We ran DD-r²SCANH on AtI3 (Cmc2_1) and found that its calculated band gap is 0.84 eV.
When Zr3CN2 (Cm) is calculated with hybrid DFT (HSE06), the calculated band gap is 0.00 eV.
We ran hybrid DFT (HSE06) on HfO2 (Pca21) (-3% biaxial strain in the (001) plane, other dimensions held) and found that its calculated band gap is 6.14 eV. Measurements on unstrained HfO2 (phase not stated) find a band gap of 5.8 eV (approximate value).
When MgTiRhTl (F-43m) is calculated with evGW0@r²SCAN, the calculated band gap is 0.81 eV.
We ran TM on Sr2RhAg (P4/mmm) and found that its calculated band gap is 0.00 eV.
We ran r²SCANh+SOC on Sr4TeSe3 (Pmmm) and found that its calculated band gap is 2.75 eV.
We ran WC on TaTi2SiC4 (P3m1) and found that its calculated band gap is 0.00 eV.
We ran GAM on MgMoO4 (P2_1/c) and found that its calculated band gap is 4.33 eV. Experimentally, MgMoO4 (C2/m) has an optical gap of 4.97 eV (the energy at which the edge's Urbach tails converge, from 100 to 500 K, by optical absorption, on a single crystal).
We ran PBE0 on GaAl3AsSb3 (Amm2) (at p = 2 GPa) and found that its calculated band gap is 1.25 eV.
When Cd3HgS4 (P-43m) is calculated with WC, the calculated band gap is 0.58 eV.
We ran hybrid DFT (HSE06) on SnSi2 (I-4m2) (-2% biaxial strain in the (001) plane) and found that its calculated band gap is 0.77 eV.
We ran evGW@r²SCAN on Sr3Ti2SnO9 (P-3m1) (uniaxial [11-20] strain of -2.4%) and found that its calculated band gap is 5.36 eV.
We ran DFT (r2SCAN) on LaNiO2 (P4/mmm) (-1.6% biaxial strain in the (001) plane) and found that its calculated band gap is 0.00 eV.
When HgCdS2 (Cm) is calculated with DFT (LDA) (remark: doubtful: the gap is so narrow that the bands may be crossed or inverted), the calculated band gap is 0.13 eV.
When TaPO5 (P4/nmm) is calculated with hybrid DFT (HSE06), the calculated band gap is 5.53 eV.
When ZrSe2 (R-3m) is calculated with DSH, the calculated band gap is 0.98 eV. Measurements on ZrSe2 (P-3m1) find a band gap of 1.12 eV (single crystal, optical absorption).